Calculated properties

## CuNb₂Se₆ (space group C2/m, No. 12), two-dimensional crystal, 1-layer slab
HSE06+D3(BJ) results
remark: doubtful: it includes the strain energy of another functional's geometry
formation energy from the elements: -0.48 eV per atom

## Ta2MoGa2 (space group P4/mbm)
PET-OMAD-S (machine-learned potential) results
formation energy from the elements: -0.23 eV per atom

## ScAl₃As₄S₁₆ (space group I4̄, No. 82)
r²SCAN+D3(BJ)-ATM results
formation energy from the elements: -0.64 eV per atom

## Co₆Al₅Ge (space group Cmmm, No. 65)
PET-OMat-S (machine-learned potential) results
formation energy from the elements: -0.53 eV per atom

## Ru₂Ni₃Si₅ (space group Cmmm, No. 65)
MACE-MPA-0 (machine-learned potential) results
formation energy from the elements: -0.41 eV per atom

## Sr₃SSe₂ (space group Immm, No. 71)
HSE06 results
formation energy from the elements: -2.27 eV per atom

## FrZnAs (space group P6̄m2, No. 187)
PET-MAD-S 1.6 (machine-learned potential) results
formation energy from the elements: -0.52 eV per atom

## LaRhNiSi₂ (space group I4̄m2, No. 119)
LDA results
remark: doubtful: it includes the strain energy of another functional's geometry
formation energy from the elements: -0.90 eV per atom

## TiNb₃Si₂ (space group Fmm2, No. 42)
HSE06 results
remark: doubtful: it includes the strain energy of another functional's geometry
formation energy from the elements: -0.72 eV per atom

## TiMo2S5Se (space group Cm)
r2SCAN results
remark: doubtful: it includes the strain energy of another functional's geometry
formation energy from the elements: -1.03 eV per atom

## α-FeMoO₄
r2SCAN results
formation energy from the elements: -1.91 eV per atom
lab value: formation enthalpy = -1060 kJ/mol (298 K, Kubaschewski's thermochemical tables)

## Ca₂GeO₄ (space group Fddd, No. 70)
r2SCAN results
formation energy from the elements: -2.78 eV per atom

## Rh5InAl4 (space group P4/mmm)
r2SCAN results
formation energy from the elements: -1.03 eV per atom

## Zr2NbTi3Ge2Si (space group Amm2)
MS-B86bl results
remark: doubtful: it includes the strain energy of another functional's geometry
formation energy from the elements: -0.77 eV per atom

## Zr₆CN₃ (space group C2, No. 5)
HSE06 results
formation energy from the elements: -1.40 eV per atom

## CaScPt₂Al (space group I4̄m2, No. 119)
HSE06 results
remark: doubtful: it includes the strain energy of another functional's geometry
formation energy from the elements: -1.13 eV per atom

## BaMnF₄ (space group Cmc2₁, No. 36)
r2SCAN results
remark: not the ground state
formation energy from the elements: -3.55 eV per atom

## Ga₈PAs₆Sb (space group Cm, No. 8)
r²SCAN+SOC results
remark: doubtful: it includes the strain energy of another functional's geometry
formation energy from the elements: -0.42 eV per atom

## CsLiMgS₂ (space group I4̄m2, No. 119)
PBEsol results
formation energy from the elements: -1.42 eV per atom

## Sc8AsP5S2 (space group Immm)
HSE06 results
remark: doubtful: it includes the strain energy of another functional's geometry
formation energy from the elements: -1.83 eV per atom

## CrIr₂Zn (space group P4/mmm, No. 123)
MS-B86bl results
remark: doubtful: it includes the strain energy of another functional's geometry
formation energy from the elements: -0.17 eV per atom

## Ba₃Ge₄ (space group Immm, No. 71)
PBEsol+D3(BJ) results
remark: doubtful: it includes the strain energy of another functional's geometry
formation energy from the elements: -0.63 eV per atom

## FeSnPb (space group Ima2, No. 46)
r2SCAN results
formation energy from the elements: 0.23 eV per atom

## SrSc4Ni5 (space group P4/mmm)
r²SCAN+rVV10 results
formation energy from the elements: -0.33 eV per atom

## Na₅HCl₄ (space group I4/mmm, No. 139)
PBEsol+D3(BJ) results
remark: doubtful: it includes the strain energy of another functional's geometry
formation energy from the elements: -1.58 eV per atom

## HfPtNiZn (space group I4̄m2, No. 119)
mBEEF results
remark: doubtful: it includes the strain energy of another functional's geometry
formation energy from the elements: -0.73 eV per atom

## modified spinel Zn₂SiO₄
LDA results
remark: doubtful: it includes the strain energy of another functional's geometry
formation energy from the elements: -2.23 eV per atom
lab value: Zn2SiO4 (R-3): formation enthalpy = -1636.7 kJ/mol (298 K)

## Nb3MoCN2 (space group Immm)
PET-OMat-S (machine-learned potential) results
formation energy from the elements: -0.69 eV per atom

## BaPd₂Al (space group Pmmn, No. 59)
LDA results
remark: doubtful: it includes the strain energy of another functional's geometry
formation energy from the elements: -0.73 eV per atom

## ZnO (space group I4cm, No. 108)
HSE06 results
formation energy from the elements: -1.46 eV per atom
lab value: ZnO (wurtzite, P63mc): formation enthalpy = -83.17 kcal/mol

## Hf₈Ni₄As₃P (space group Cm, No. 8)
r²SCAN+rVV10 results
remark: doubtful: it includes the strain energy of another functional's geometry
formation energy from the elements: -0.92 eV per atom

## eta-AuSn₄ (space group Ccce, No. 68)
LDA results
remark: doubtful: it includes the strain energy of another functional's geometry
formation energy from the elements: -0.11 eV per atom
lab value: AuSn4 (phase not stated): formation enthalpy = -9.25 kcal/mol, or -0.0802 eV/atom (298.15 K)